DFT results

We ran revPBE+D3 on V (Im-3m) and found that its net magnetic moment μ is 0.00 μ_B/atom. We ran MS2 on ZnCr2O4 (Fd-3m) (remark: in its own antiferromagnetic order) and found that its net magnetic moment μ is 0.00 μ_B/atom. When half-Heusler TiNiSb is calculated with PBE, the net magnetic moment μ is 0.00 μ_B/atom. When cubic elpasolite Cs2KMnF6 is calculated with BLYP, the net magnetic moment μ is 0.40 μ_B/atom. We ran HSEsol on Heusler Ru2MnGa (Fm-3m) (remark: in its own antiferromagnetic order) and found that its net magnetic moment μ is 0.00 μ_B/atom. When HoFeO3 (Pnma) is measured, the saturation moment per atom is 0.0082 μB (orthoferrite, in a saturating field, weak ferromagnetic moment of canted antiferromagnet). We ran r²SCAN+rVV10 on HoFeO3 (Pnma) (remark: in its own antiferromagnetic order; 4f moments left out) and found that its net magnetic moment μ is 0.00 μ_B/atom. We ran revPBE+D3 on La3Si2 (P4/mbm) and found that its net magnetic moment μ is 0.00 μ_B/atom. When filled skutterudite PrRu4P12 is calculated with rev-vdW-DF2 (remark: 4f moments left out), the net magnetic moment μ is 0.00 μ_B/atom. We ran rVV10 on rutile-type MnF2 (remark: in its own antiferromagnetic order) and found that its net magnetic moment μ is 0.00 μ_B/atom. We ran PBE+D3 on Sm2Mn3Sb4S12 (C2/m) (remark: D3 may have made this false; in its own antiferromagnetic order; 4f moments left out) and found that its net magnetic moment μ is 0.00 μ_B/atom. When CeNiC2 (Amm2) is calculated with r²SCAN+rVV10 (remark: in its own antiferromagnetic order), the net magnetic moment μ is 0.00 μ_B/atom. When Mn2Sb (P4/nmm) is measured, the net moment is 0.58 μB/atom (roughly, on a bulk sample). We ran MS2 on Cu2Sb-type Mn2Sb and found that its net magnetic moment μ is 0.65 μ_B/atom. In the lab, EuSe (Fm-3m) shows a saturation moment per atom of 3.35 μB (0 K). We ran optB86b-vdW on rock salt EuSe and found that its net magnetic moment μ is 3.48 μ_B/atom. In experiments on GdFe2 (Fd-3m), the saturation moment per atom is 1.309 μB (polycrystal, 5 K, SQUID magnetometry). We ran BLYP on C15 GdFe2 (Fd-3m) and found that its net magnetic moment μ is 1.15 μ_B/atom. We ran vdW-DF3-opt2 on rhombohedral V2O3 and found that its net magnetic moment μ is 0.44 μ_B/atom. Experiment gives NiCr2O4 (Fd-3m) a saturation moment per atom of 0.0471 μB (spinel). When NiCr2O4 (Fd-3m) is calculated with HSEsol (remark: in its own antiferromagnetic order), the net magnetic moment μ is 0.00 μ_B/atom. We ran B3LYP on 2-MnP4 (P-1) and found that its net magnetic moment μ is 0.00 μ_B/atom. When LaIr3 (R-3m) is calculated with r²SCAN+D3, the net magnetic moment μ is 0.00 μ_B/atom. We ran PBE on GdScO3 (Pnma) (remark: in its own antiferromagnetic order) and found that its net magnetic moment μ is 0.00 μ_B/atom. We ran OFR2 on C15 ZrCr2 (Fd-3m) and found that its net magnetic moment μ is 0.00 μ_B/atom. When Pd (Fm-3m) is calculated with LAK, the net magnetic moment μ is 0.42 μ_B/atom. When La3Ni (Pnma) is calculated with MS2, the net magnetic moment μ is 0.00 μ_B/atom. We ran rev-vdW-DF2 on BaMn2As2 (I4/mmm) (remark: in its own antiferromagnetic order) and found that its net magnetic moment μ is 0.00 μ_B/atom. When corundum-type Ti2O3 (R-3c) is calculated with MS2, the net magnetic moment μ is 0.00 μ_B/atom. Experimentally, LuFe2O4 (R-3m) has a saturation moment per atom of 0.4143 μB (charge-ordered layered rhombohedral-derived, magnetisation). We ran HSE06 on LuFe2O4 (R-3m) (remark: in its own antiferromagnetic order) and found that its net magnetic moment μ is 0.00 μ_B/atom. We ran HSE06+D3 on ilmenite-type CoTiO3 (remark: D3 may have made this false; in its own antiferromagnetic order) and found that its net magnetic moment μ is 0.00 μ_B/atom. We ran LAK on VCl3 (R-3) and found that its net magnetic moment μ is 0.50 μ_B/atom. When MnBr2 (P-3m1) is calculated with BLYP (remark: it relaxed far from the starting structure; in its own antiferromagnetic order), the net magnetic moment μ is 0.00 μ_B/atom. We ran BLYP on tetragonal TiRh and found that its net magnetic moment μ is 0.00 μ_B/atom. We ran rVV10 on TaCl3 (C2/m) and found that its net magnetic moment μ is 0.00 μ_B/atom. Measurements on ScFe2 (P63/mmc) find a net moment of 0.967 μB/atom (at 4.2 K, by magnetometry). When C14 ScFe2 (P63/mmc) is calculated with rev-vdW-DF2, the net magnetic moment μ is 0.83 μ_B/atom. Experiment gives Fe2P (P-62m) a net moment of 0.98 μB/atom (by magnetisation measurements, on a single crystal). When Fe2P (P-62m) is calculated with BEEF-vdW, the net magnetic moment μ is 1.01 μ_B/atom.